{"formula": "hexagonal perovskite barium nickelate", "case": "-1% equibiaxial strain in (0001)", "xc": "MACE-MPA-0 (machine-learned potential)", "average volume per atom [A^3/atom]": 13.4, "experiment": "unstrained BaNiO3 (P63/mmc): volume = 13.20 Å³/atom (diffraction)"}
{"formula": "Hf₃InP", "sg": "Cmcm, #63", "case": "uniaxially strained by +1.6% along [010]", "xc": "GGA-PBEsol", "average volume per atom [A^3/atom]": 20.3}
{"formula": "I₃NaZn", "sg": "C2/m, #12", "xc": "r2SCAN+rVV10", "average volume per atom [A^3/atom]": 35.1}
{"formula": "GeS₂SnTe₂", "sg": "P-3m1, #164", "xc": "vdW-DF-C09", "average volume per atom [A^3/atom]": 23.9}
{"formula": "Co₄CuTa", "sg": "F-43m, #216", "case": "+4.5% equibiaxial strain in (001)", "xc": "PET-OMat-S (machine-learned potential)", "average volume per atom [A^3/atom]": 12.5}
{"formula": "wurtzite-stannite CdCu₂Se₄Si", "xc": "GGA-PBEsol", "average volume per atom [A^3/atom]": 22.0}
{"formula": "La3Ni2Sn7", "sg": "Cmmm", "case": "-1.6% uniaxial strain along [010]", "xc": "SevenNet-0 (machine-learned potential)", "average volume per atom [A^3/atom]": 24.9}
{"formula": "Fe₂P₄RhRu", "sg": "Pm, #6", "xc": "GGA-PBEsol", "average volume per atom [A^3/atom]": 12.2}
{"formula": "AgNi₄Sn", "sg": "F-43m, #216", "xc": "GGA-PBEsol", "average volume per atom [A^3/atom]": 12.9}
{"formula": "MnHgI2", "sg": "C2/m", "xc": "GGA-PBEsol", "average volume per atom [A^3/atom]": 33.1}
{"formula": "C₁₀H₁₂N₂O₈S₂", "sg": "P-1, #2", "case": "-1% equibiaxial strain in (001)", "xc": "PET-OMat-S+D3(BJ) (machine-learned potential)", "average volume per atom [A^3/atom]": 10.2, "experiment": "unstrained C10H12N2O8S2 (P-1): volume = 10.53 Å³/atom (diffraction)"}
{"formula": "SSe₂Y₂", "sg": "C2/m, #12", "xc": "GGA-PBEsol", "average volume per atom [A^3/atom]": 26.7}
{"formula": "TaPt2S4Te2", "sg": "C2/m", "case": "+3% biaxial strain in the (001) plane", "xc": "r²SCAN", "average volume per atom [A^3/atom]": 24.5}
{"formula": "purple plague (AuAl2)", "sg": "Fm-3m", "case": "+2% biaxial strain in the (111) plane", "xc": "GGA-PBEsol", "average volume per atom [A^3/atom]": 18.5, "experiment": "unstrained AuAl2 (Fm-3m): volume = 18.00 Å³/atom (diffraction)"}
{"formula": "AuBrGaI₃", "sg": "P1, #1", "xc": "DFT-LDA", "average volume per atom [A^3/atom]": 33.6}
{"formula": "GaAl5SbAs5", "sg": "Pmm2", "xc": "HSE", "average volume per atom [A^3/atom]": 23.8}
{"formula": "La2RhPdB2N2", "sg": "P-4m2", "xc": "HSE12", "average volume per atom [A^3/atom]": 14.0}
{"formula": "Fe₃Ni₃Pt₂", "sg": "R3m, #160", "xc": "EAM (force field)", "average volume per atom [A^3/atom]": 12.0}
{"formula": "AgIn₂LiSe₄", "sg": "Ama2, #40", "xc": "SevenNet-0 (machine-learned potential)", "average volume per atom [A^3/atom]": 28.2}
{"formula": "tellurium (Te)", "sg": "Pm-3m, #221", "case": "at p = 6 GPa", "xc": "PBEsol+D3(BJ)", "average volume per atom [A^3/atom]": 27.8, "experiment": "Te (P3121) at ambient pressure: volume = 33.94 Å³/atom (diffraction)"}
{"formula": "C₂H₆N₁₀S₂", "sg": "P-1, #2", "case": "-0.5% equibiaxial strain in (001)", "xc": "rVV10", "average volume per atom [A^3/atom]": 10.6}
{"formula": "Ag4ZrTe4", "sg": "I-42m", "xc": "GGA-PBEsol", "average volume per atom [A^3/atom]": 28.9}
{"formula": "ordered In₀.₅Al₀.₅Se", "sg": "R-3m, #166", "xc": "SevenNet-0 (machine-learned potential)", "average volume per atom [A^3/atom]": 23.7}
{"formula": "Ru₂Ta", "sg": "P6₄22, #181", "case": "at p = 6 GPa", "xc": "PET-MAD-S 1.6 (machine-learned potential)", "average volume per atom [A^3/atom]": 15.0}